DFT results

## MgCdZr2Zn2 (Imma, No. 74)
r²SCAN+SOC results
density of states N(E) averaged over approximately EF ± 0.4 eV: 0.509 states/eV per atom
ΔH_mix relative to MgZrZn (P4/nmm) and CdZrZn (P4/nmm): -21.95 meV per atom

## hafnium oxide (HfO2) (P4_2/nmc, No. 137), -1.2% biaxial strain in the (100) plane
HSE results
calculated minimum direct band gap: 6.403 eV
energy difference ΔE with respect to the unstrained lattice: 3.480 meV per atom
average in-plane stress (σxx + σyy)/2 (tensile > 0): -4.103 GPa
experiment: unstrained HfO2 (monoclinic, P21/c): smallest direct gap = 5.61 eV (powder, 300 K, diffuse reflectance)

## In3Al2AsSb4 (R3m, No. 160), -2% biaxial strain in the (10-10) plane
GGA-PBEsol results
energy difference ΔE with respect to the unstrained lattice: 6.987 meV per atom
average in-plane stress (σxx + σyy)/2 (tensile > 0): -1.861 GPa

## chalcopyrite zinc tin nitride (I-42d, No. 122)
LDA results
remark: doubtful: the gap is so narrow that the bands may be crossed or inverted
calculated bandgap energy: 0.1 eV

## BaSrPdGa (R3m, No. 160), at 6 GPa
HSE results
lowest optical-branch frequency at the BZ center (negative for an imaginary mode): 94.06 cm-1

## BaGaAlSe4 (P4/nbm, No. 125)
HSE06+BSE results
index of refraction at 589 nm (excitons included): 2.601

## NaLi2VO4 (I-42m)
r²SCAN results
remark: without LO-TO splitting
highest Γ-point phonon frequency: 839 cm-1

## YBiOS2 (Ima2, No. 46)
r²SCAN results
calculated bandgap energy: 1.9 eV

## TiTaIn2 (P4/mmm, No. 123)
HISS results
density of states N(E) averaged over approximately EF ± 0.2 eV: 0.378 states/eV per atom

## InAl3AsSb3 (Cm, No. 8)
PBEsol+D3(BJ) results
remark: doubtful: it includes the strain energy of another functional's geometry
E_f: -0.1 eV/atom

## SrCaLa2Pt (P4/mmm, No. 123)
vdW-DF-cx results
remark: doubtful: it includes the strain energy of another functional's geometry
E_f: -0.4 eV/atom

## Li2InBS4 (I-4, No. 82)
HSE06+BSE results
index of refraction at 589 nm (excitons included): 2.474

## yttrium fluorosulfide (YSF) (Pnma, No. 62), -2% biaxial strain in the (001) plane
GGA-PBEsol results
ε(0): 12

## Mg2CdZn2S5 (I-4m2, No. 119), +3% biaxial strain in the (001) plane, other dimensions held
HSE results
calculated bandgap energy: 3.1 eV

## Hf2CrN3 (Immm, No. 71), +0.75% biaxial strain in the (001) plane
HSE results
calculated bandgap energy: 0.0 eV

## CsRb2KI4 (Cmmm, No. 65)
r²SCAN results
harmonic mean of the directional hole effective masses: 1.232 m₀
maximum phonon frequency at Γ (simulation cell): 104.4 cm-1
ΔH_mix relative to Rb3KI4 (Cmmm) and Cs3KI4 (Cmmm): -1.162 meV per atom

## TeSe2 (C2/m), -3% biaxial strain in the (100) plane
rev-vdW-DF2 results
cell parameter a: 10.21 Å
unit-cell edge length b: 3.843 Å
unit-cell edge length c: 4.972 Å
ρ: 5.151 g/cm³
avg. NN distance rNN: 2.545 Å
shortest center-to-vertex distance in the Se coordination polyhedron: 2.412 Å

## GaAlBP3 (P3m1), -0.75% biaxial strain in the (0001) plane
HSE results
calculated minimum direct band gap: 2.009 eV

## Mo3S5Se (R3, No. 146)
HSE results
calculated bandgap energy: 1.2 eV

## Ba4SbTe2I (I4/mmm, No. 139)
r²SCAN results
calculated bandgap energy: 0.9 eV

## HgGa2Se2 (R-3m, No. 166)
PBEsol0 results
calculated minimum direct band gap: 2.685 eV

## LaTaAsO (P4/nmm, No. 129)
MACE-MPA-0 (machine-learned potential) results
arithmetic mean of the Voigt and Reuss shear moduli: 42.34 GPa
Hill-averaged Young's modulus: 114.2 GPa
stiffness matrix element C11: 193.7 GPa
stiffness matrix element C12: 148.2 GPa
stiffness matrix element C13: 88.74 GPa
stiffness matrix element C33: 139.0 GPa

## InB4N2As3 (R3m, No. 160)
r²SCAN results
E_f: 0.1 eV/atom

## Ta2NbSn3Se6 (P-62m)
HSE results
compression modulus: 67 GPa

## ZnGaAlSeTe3 (P1)
r²SCAN results
average volume per atom: 29 Å³ per atom

## Mg2Cd2HgTe5 (R3m, No. 160)
r²SCAN results
effective mass of electrons: 0.10 m₀

## layered LiRhO2
r²SCAN results
cell parameter a: 3.042 Å
unit-cell edge length c: 14.05 Å
ρ: 6.273 g/cm³
avg. NN distance rNN: 2.088 Å
experiment: a = 3.02, c = 14.3 Å (CsCl2I type)

## TiFe2Pb (Fm-3m, No. 225)
LDA results
calculated bandgap energy: 0.0 eV

## CrAu5 (Pmmm)
WC results
density of states N(E) averaged over approximately EF ± 0.4 eV: 0.365 states/eV per atom
maximum site-projected spin moment: 3.905 μ_B

## La7In (Fm-3m), +3% uniaxial strain along [110]
GGA-PBEsol results
average volume per atom: 32 Å³ per atom

## Co2PtNi (I4/mmm, No. 139), -1% biaxial strain in the (100) plane
HSE results
average volume per atom: 13 Å³ per atom

## ScReNi4 (F-43m)
HSE results
average volume per atom: 13 Å³ per atom